Compound & Symmetry & Case & Method & Result & observed \\
\hline
Ag$_{12}$Sn$_3$Sb & #25 & - & r²SCAN & lattice parameter a 4.804 angstrom; b lattice parameter 6.065 angstrom; c 10.43 angstrom & - \\
Zr$_2$TaNb$_5$N$_5$ & #25 & Sn replacing Nb (site 4 of 5), 1 out of 10 & r²SCAN & lattice parameter a 4.395 angstrom; b lattice parameter 4.491 angstrom; c 8.808 angstrom; average nearest-neighbor distance at the 4-coordinate dopant site 2.332 angstrom; relative change in volume per atom 1.600 % & - \\
ordered Zr$_{0.5}$Ti$_{0.5}$Si & #31 & Hf replacing Zr, -3% biaxial strain in the (001) plane (indexed on the ordered cell), 12.5% Hf doping & GGA-PBE & lattice parameter a 3.616 angstrom; b lattice parameter 6.568 angstrom; c 5.263 angstrom; average nearest-neighbor distance at the 7-coordinate dopant site 2.739 angstrom; relative change in volume per atom -0.054 % & - \\
ordered Zr$_{0.5}$Ti$_{0.5}$Si$_2$ & #22 & - & GGA-PBE & lattice parameter a 4.968 angstrom; b lattice parameter 8.507 angstrom; c 8.797 angstrom & - \\
Bi$_3$SbS$_3$Te$_3$ & #8 & - & PBE+D3(BJ) & lattice parameter a 19.66 angstrom; b lattice parameter 4.172 angstrom; c 7.203 angstrom; ρ 6.955 g/cc; mean nearest-neighbor separation 2.826 angstrom; angle between the a and c axes of the conventional cell 97.22 degrees & - \\
ordered Ga$_{0.5}$Al$_{0.5}$Sb & #156 & Zn replacing Al, 11.1% Zn doping & GGA-PBE & lattice parameter a 4.381 angstrom; c 7.214 angstrom; average nearest-neighbor distance at the 4-coordinate dopant site 2.650 angstrom; relative change in volume per atom -0.461 % & - \\
B2 RuAl & Pm-3m & - & GGA-PBE & lattice parameter a 3.004 angstrom; ρ 7.846 g/cc; mean nearest-neighbor separation 2.601 angstrom; shortest nearest-neighbor distance 2.601 angstrom & a = 2.992 Å (diffraction), density 7.95 g/cm³ (B2) \\
willemite-II Si$_3$N$_4$ & #220 & O replacing N, 1 out of 16 & GGA-PBEsol & lattice parameter a 6.474 angstrom; average nearest-neighbor distance at the 3-coordinate dopant site 1.820 angstrom; relative change in volume per atom 0.778 % & - \\
NiCuAl$_2$ & #123 & Ag replacing Cu, 12.5% Ag doping & GGA-PBEsol & lattice parameter a 2.904 angstrom; c 5.916 angstrom; average nearest-neighbor distance at the 8-coordinate dopant site 2.627 angstrom; relative change in volume per atom 1.641 % & - \\
Ag2ClBr & Imma & Cd substituting for Ag (next to 2 Br and 4 Cl), 1 in 16 & GGA-PBE & lattice parameter a 8.157 angstrom; b lattice parameter 11.57 angstrom; c 8.150 angstrom; average nearest-neighbor distance at the 6-coordinate dopant site 2.753 angstrom; relative change in volume per atom 2.394 % & - \\
LaRu$_2$Si$_2$ & #139 & Sb replacing Si, 10% Sb doping & GGA-PBEsol & lattice parameter a 4.219 angstrom; c 9.980 angstrom; average nearest-neighbor distance at the 4-coordinate dopant site 2.557 angstrom; relative change in volume per atom 2.356 % & - \\
NaLiAl2O4 & C2/m & Ag substituting for Na, 1 in 4 & GGA-PBEsol & lattice parameter a 10.40 angstrom; b lattice parameter 2.852 angstrom; c 4.949 angstrom; average nearest-neighbor distance at the 6-coordinate dopant site 2.334 angstrom; relative change in volume per atom 2.541 % & - \\
defect chalcopyrite HgGa$_2$Se$_4$ & - & Ti replacing Ga (site 1 of 2), 10% Ti doping & GGA-PBE & lattice parameter a 5.887 angstrom; c 11.10 angstrom; average nearest-neighbor distance at the 4-coordinate dopant site 2.469 angstrom; relative change in volume per atom 0.758 % & - \\
moissanite-6H (SiC) & - & Sb replacing Si (site 2 of 3), 1 out of 24 & GGA-PBE & lattice parameter a 3.116 angstrom; c 15.27 angstrom; average nearest-neighbor distance at the 4-coordinate dopant site 2.074 angstrom; relative change in volume per atom 1.932 % & - \\
ordered Ge$_{0.75}$Si$_{0.25}$ & #31 & B replacing Si, 1 out of 8 & GGA-PBEsol & lattice parameter a 3.901 angstrom; b lattice parameter 6.477 angstrom; c 6.765 angstrom; average nearest-neighbor distance at the 4-coordinate dopant site 2.114 angstrom; relative change in volume per atom -2.745 % & - \\
YNi$_2$B$_2$C & #139 & - & GGA-PBE & lattice parameter a 3.545 angstrom; c 10.40 angstrom; ρ 6.095 g/cc; mean nearest-neighbor separation 1.862 angstrom; shortest nearest-neighbor distance 1.495 angstrom & a = 3.528, c = 10.546 Å (polycrystal, X-ray diffraction) \\